Calculated properties

optB86b-vdW gives corundum-type Ti2O3 (R-3c) a bulk modulus of 225 GPa. Experiment gives Ti2O3 (R-3c) a bulk modulus of 206 GPa (powder, synchrotron X-ray diffraction in a diamond anvil cell).